| compound | symmetry | case | method | remark | V/N [A^3/atom] | lab value |
|---|---|---|---|---|---|---|
| LaFeO3 | Pm-3m, no. 221 | - | PET-OMat-S (machine-learned potential) | - | 12.4 | LaFeO3 (Pnma): volume 12.10 Å³/atom (50 K, diffraction) |
| NiAl5 | Amm2, no. 38 | - | MACE-MPA-0 (machine-learned potential) | - | 14.9 | - |
| LuAlSn | Imma, no. 74 | - | PET-OMAD-S (machine-learned potential) | - | 21.9 | - |
| FeNiB2 | Pmn2_1, no. 31 | +1% biaxial strain in the (001) plane | SevenNet-0 (machine-learned potential) | - | 8.1 | - |
| Na2GeO3 | Cmc2_1, no. 36 | at 5 GPa | r²SCAN | - | 12.8 | Na2GeO3 (Cmc21) at ambient pressure: volume 13.78 Å³/atom (diffraction) |
| TaW | P2/m, no. 10 | - | GGA-PBE | - | 17.1 | - |
| ZnTe | P63mc | - | PET-MAD-S 1.6 (machine-learned potential) | - | 28.5 | ZnTe (F-43m): volume 28.22 Å³/atom (diffraction) |
| Fe3P2O10 | C2/m | -1% uniaxial strain along [100] | GGA-PBE | - | 11.5 | - |
| ordered CdS0.5Se0.5 | P3m1, no. 156 | at 2 GPa | SevenNet-l3i5 (machine-learned potential) | - | 27.0 | - |
| TaNbSe8 | P422 | - | GGA-PBE | - | 23.2 | - |
| HgZnTe2 | P-4m2 | - | Stillinger-Weber (force field) | - | 30.9 | - |
| Ba3Cd3SiGe2 | R32, no. 155 | - | GGA-PBE | - | 31.1 | - |
| La2CoMnO6 | Fm-3m, no. 225 | - | LDA | - | 10.6 | - |
| Al7N2P3As2 | Imm2, no. 44 | +1% uniaxial strain along [001] | PET-OMat-S (machine-learned potential) | - | 18.0 | - |
| TiO2 | P3221 | -0.75% biaxial strain in the (0001) plane | GGA-PBEsol | - | 19.6 | unstrained TiO2 (P42/mnm): volume 10.39 Å³/atom (300 K, diffraction) |
| ordered Mg0.75Zn0.25O | Pm-3m, no. 221 | +0.8% biaxial strain in the (001) plane | GGA-PBE | - | 9.8 | - |
| La2Ni2Ga3Al | Amm2 | +3% biaxial strain in the (010) plane | GGA-PBEsol | - | 20.2 | - |
| RhCo | Pm-3m | - | PW91 | - | 13.1 | - |
| ordered Ga0.5Al0.5P | P-4m2, no. 115 | - | GGA-PBE | - | 20.9 | - |
| Mn2ZrTiO6 | R3, no. 146 | +1.2% biaxial strain in the (0001) plane | MACE-MPA-0 (machine-learned potential) | not the ground state | 12.4 | - |
| Cu3Au-type PtCu3 | - | at 5 GPa | MACE-MPA-0 (machine-learned potential) | - | 12.6 | - |
| KScTi2O6 | I-42m, no. 121 | - | GGA-PBEsol | - | 10.9 | - |
| ReRu | P3m1 | - | GGA-PBEsol | - | 13.9 | - |
| rock salt LiCl | - | -2% uniaxial strain along [111] | r²SCAN | doubtful | 16.6 | unstrained LiCl (Fm-3m): volume 17.00 Å³/atom (diffraction) |
| MgHfSi2O7 | C2, no. 5 | +1.2% biaxial strain in the (010) plane | r2SCAN+D3(BJ)-ATM | - | 11.5 | - |
| ordered W0.5Mo0.5S2 | P-6m2, no. 187 | at 1 GPa | PBE+D3(BJ) | - | 17.0 | - |
| LuNi3Al2 | P6/mmm, no. 191 | - | GGA-PBE | - | 14.6 | - |
| 3R-WS2 | R3m | - | PET-OMAD-S+D3(BJ) (machine-learned potential) | - | 16.5 | volume 17.74 Å³/atom (diffraction) |
| Pb2SnTiO6 | P4mm, no. 99 | at 3 GPa | LDA | - | 12.5 | - |
| Au3Ag4In5 | Cm, no. 8 | - | SevenNet-0 (machine-learned potential) | - | 21.1 | - |
| InGa2N3 | I-4m2, no. 119 | +1% biaxial strain in the (001) plane | CHGNet 0.3.0 (machine-learned potential) | - | 13.0 | - |
| Nb3CrN4 | Imm2, no. 44 | at 12 GPa | GGA-PBEsol | - | 9.7 | - |